In3O4 (Fd-3m), (311) facet
functional: r²SCAN
specific surface energy: 0.58 J m-2

MgCd2O3 (P-3m1), (01-12) surface
functional: r²SCAN
ionization potential: 5.04 eV

BaLuAgSe3 (Cmcm)
functional: HSE06, with r²SCAN's spin-orbit correction
calculated bandgap of the photodiode absorber: 1.97 eV

CsPt2S3 (R-3m)
functional: an optimally tuned hybrid (PBE-based, with a spin-orbit correction)
excess of the minimum direct energy gap over Eg as predicted by the optimally tuned hybrid: 0.00 eV

Zr2ON2 (Ibca)
functional: r²SCAN+rVV10
calculated density: 5.81 g/cc
energy relative to competing phases: 10 meV per atom
crystal binding energy relative to isolated atoms: 7.33 eV per atom

Sc2ZrAg (Fm-3m)
functional: DFT-LDA
compression modulus: 82 GPa

LaY3Se6 (P2_1/m)
functional: AMSET without the carriers' screening of phonons (r²SCAN's bands fitted to HSE06's, with spin-orbit coupling)
relative contribution of polar optical phonons to electron scattering in the pure crystal at 600 K: 98 %
thermoelectric power factor (PF) anisotropy ratio, best/worst axis, with electron doping optimised for the best axis (AMSET, T = 600 K): 11.9
(S²σ)_max along the best-performing axis (n-type, T = 600 K, AMSET): 7.1 μW/(cm K²)
AMSET n-type conductivity at 600 K for n = 10¹⁹ cm⁻³: 14 S/cm
AMSET carrier mobility at an n-type doping level of 10¹⁹ cm⁻³ and T = 600 K: 9 cm²/Vs

protoenstatite (MgSiO3)
functional: r²SCAN0
total magnetic moment per atom: 0.00 μB/atom

BaSr2O3 (P-3m1)
functional: r²SCAN0
εs: 21.3

ordered In0.75Ga0.25N (Cm)
functional: perturbation theory (r²SCAN)
high-frequency dielectric constant ε∞ used in the AMSET calculation: 8.2

In6WO12 (R-3)
functional: Boltzmann equation in r²SCAN
relative coherence contribution to the lattice thermal conductivity at 300 K (BTE, r2SCAN): 19.10 %
ratio of maximum to minimum directional lattice thermal conductivity at 300 K from the Boltzmann transport equation with the r2SCAN functional: 1.25
lowest principal lattice thermal conductivity at 300 K from the phonon Boltzmann equation with r2SCAN force constants: 3.24 W m-1 K-1
mean ratio of phonon line width to phonon frequency at 300 K (DFT-BTE, r2SCAN): 3.97 %
lattice thermal conductivity (κxx + κyy + κzz)/3 at 300 K (r2SCAN, BTE): 3.51 W m-1 K-1
direction-averaged κL (r2SCAN, 300 K, 20 nm grains): 1.89 W m-1 K-1

Fe6GaTi5O18 (P1)
functional: r²SCAN+U
shear modulus μ: 70 GPa
Young's modulus: 188 GPa

Sr3P4 (Fdd2)
functional: r²SCAN
compression modulus: 45 GPa

skippenite (Bi2TeSe2) (R-3m)
functional: HSE06+D3
V/N: 28.9 A^3/atom
experiment: volume = 29.43 Å³/atom (diffraction)

In2AlP3 (I-4m2)
functional: r²SCAN
shear modulus μ: 39 GPa
Young's modulus: 100 GPa

ZnCr2O4 (Fd-3m), temperature: 300
functional: Boltzmann equation in PET-OMat, on a structure that the potential relaxed and DFT didn't
wave-like tunneling fraction of κL at 300 K from the Boltzmann transport equation with a machine learning potential: 1.68 %
four-phonon scattering fraction for heat-carrying phonons at 300 K (BTE, MLIP): 4.7 %
thermal-conductivity-weighted median phonon mean free path at 300 K from the BTE with a machine-learning interatomic potential: 168.0 nm
a-axis lattice thermal conductivity at 300 K (BTE, machine-learned potential): 36.78 W m-1 K-1
b-axis lattice thermal conductivity at 300 K (machine-learned interatomic potential, phonon BTE): 36.78 W m-1 K-1
MLIP-based BTE lattice thermal conductivity along c at 300 K: 36.78 W m-1 K-1

MgHg2Te3 (Cc)
functional: r²SCAN
largest principal value of the lattice thermal conductivity tensor at 300 K calculated with the r²SCAN functional: 0.625 W m-1 K-1

Sc2WC2 (C2/m)
functional: GGA-PBEsol
formation energy: -0.52 eV per atom

CrO(PO4) (P4/n)
functional: HSE06, on the structure from r²SCAN+rVV10, of the electrons alone, at long wavelengths
refr. index: 1.988
birefringence Δn: 0.159

Cr23C6-type Fe23B6 (Fm-3m)
functional: r²SCAN
formation energy: -0.12 eV per atom

AlB2-type NbB2, (10-11) facet
functional: r²SCAN
specific surface energy: 1.81 J m-2

ordered Mg0.25Zn0.75S (P-43m)
functional: Boltzmann equation in r²SCAN
relative coherence contribution to the lattice thermal conductivity at 300 K (BTE, r2SCAN): 1.23 %
ratio of maximum to minimum directional lattice thermal conductivity at 300 K from the Boltzmann transport equation with the r2SCAN functional: 1.00
lowest principal lattice thermal conductivity at 300 K from the phonon Boltzmann equation with r2SCAN force constants: 18.99 W m-1 K-1
mean ratio of phonon line width to phonon frequency at 300 K (DFT-BTE, r2SCAN): 1.35 %
lattice thermal conductivity (κxx + κyy + κzz)/3 at 300 K (r2SCAN, BTE): 18.99 W m-1 K-1
direction-averaged κL (r2SCAN, 300 K, 20 nm grains): 3.06 W m-1 K-1

Mn6Fe7 (I4/mmm)
functional: r²SCAN
total magnetic moment per atom: 0.14 μB/atom

NiZn3 (I4/mmm)
functional: r²SCAN
electrical resistivity due to phonon scattering at 300 K in the direction of highest conductivity (r²SCAN plus any spin-orbit coupling correction): 7.72 uOhm cm

ThTi2O6 (C2/c)
functional: HSE
formation energy: -3.48 eV per atom
experiment: ThTi2O6 (C2/m): formation enthalpy = -3097 kJ/mol, or -3.566 eV/atom (298 K, oxide melt drop solution calorimetry)

Pr3Nd2N4 (P-3m1)
functional: rev-vdW-DF2
remark: 4f moments left out
total magnetic moment per atom: 0.00 μB/atom

Han purple (BaCuSi2O6) (I4/mmm)
functional: r²SCAN
formation energy: -2.69 eV per atom

Mg4TiN4 (Cmcm)
functional: HSE
calculated min. direct gap: 3.12 eV

Cu4O3 (I41/amd)
functional: r²SCAN
V/N: 11.8 A^3/atom
experiment: volume = 12.09 Å³/atom (diffraction)

Pb4Zr3TiO12 (P1)
functional: HSE
calculated band gap Eg: 3.97 eV

PdV2O6 (C2/c)
functional: Boltzmann equation in r²SCAN+U
off-diagonal share of the phonon thermal conductivity at 300 K in an r2SCAN+U BTE calculation: 11.51 %
ratio of maximum to minimum directional lattice thermal conductivity at 300 K from the Boltzmann transport equation with r2SCAN+U: 1.81
lowest directional κL at 300 K (r²SCAN+U): 2.79 W m-1 K-1
average frequency-normalised phonon broadening at 300 K from r2SCAN+U Boltzmann transport calculations: 2.72 %
average lattice thermal conductivity at 300 K from the Boltzmann transport equation with r2SCAN+U: 3.69 W m-1 K-1

NaMg4Ga (Pmma), (101) surface
functional: r²SCAN
workfunction: 3.25 eV